PET-MAD-S 1.6 (machine-learned potential) gives Pt2AgZn (P4/mmm) a cell volume per atom of 15 Å^3/atom.
GGA-PBEsol predicts that tungsten mononitride (WN) (P6_3mc) has a cell volume per atom of 12 Å^3/atom. Experimentally, WN (P-6m2) has a volume of 10.23 Å³/atom (diffraction).
MEAM (force field) gives FeCoNi (C2/m) a cell volume per atom of 11 Å^3/atom.
PBE+D3 predicts that CuBiOTe (P4/nmm) has a cell volume per atom of 20 Å^3/atom.